Simulation summary

When GeSb2SeTe3 (R3m) is calculated with r2SCAN+rVV10, the calculated Eg is 0.2 eV.
We ran PBE+D3(BJ) on WAsI (P-6m2) (at 2 gigapascals) and found that its calculated Eg is 0.0 eV.
When LuBi2FeO6 (R3) is calculated with rSCAN, the maximum spin magnetic moment on a single atom is 4.094 μ_B.
When a nanosheet of PtSe (in the unit cell of PtTe) is calculated with r²SCAN, the vacuum work function is 5.4 eV.
We ran GGA-PBEsol on GaAl3N4 (P-43m) ((001) biaxial strain, ε = -3%) and found that its calculated density is 4.135 g/cm^3, its average distance from each atom to its closest neighbor is 1.884 Å, its minimum first-shell distance around Al is 1.877 Å, its longest Al bond length in the first coordination shell is 1.878 Å and its ε⊥ (normal to the (001) plane) is 3.093 %.
We ran GGA-PBE on rock-salt hafnium(III) nitride (Fm-3m) and found that its N(E) within ~0.2 eV of EF is 0.305 states/eV per atom and its mean Fermi speed is 10.83 10⁵ m/s.
We ran PBE+D3(BJ) on ZrMoS4 (P-6m2) (ε_[11-20] = +1.5%, uniaxial) and found that its c lattice constant is 12.00 Å, its calculated density is 4.489 g/cm^3, its average distance from each atom to its closest neighbor is 2.482 Å, its minimum first-shell distance around Zr is 2.527 Å, its longest Zr bond length in the first coordination shell is 2.529 Å and its average transverse strain is -0.389 %.
We ran GGA-PBE on FeZn13 (C2/m) (under biaxial strain of +2% in the (001) plane, other dimensions fixed) and found that its magnetic moment per atom is 0.1 μB per atom.
We ran GGA-PBE on SrEu3O4 (Pm-3m) and found that its magnetic moment per atom is 2.6 μB per atom.
We ran PBE0@PBE on cubic SrHfO3 (Pm-3m) and found that its calculated lowest direct bandgap is 6.553 eV. Experiment gives SrHfO3 (Pnma) a band gap of 6.1 eV (film, spectroscopic ellipsometry).
When strontium zinc tungstate (Fm-3m) (at 8 gigapascals) is calculated with PET-OMat-S (machine-learned potential) (remark: without LO-TO splitting), the highest optical phonon frequency at Γ is 880 cm⁻¹. When Sr2ZnWO6 (P21/c) at ambient pressure is measured, the highest zone-centre phonon is 855 cm⁻¹ (powder, Raman).
We ran GGA-PBE on elemental ruthenium ((10-10) biaxial strain, ε = -1.5%) and found that its calculated Eg is 0.0 eV. In experiments on unstrained Ru (hexagonal, P63/mmc), the band gap is 0 eV (a metal, no gap).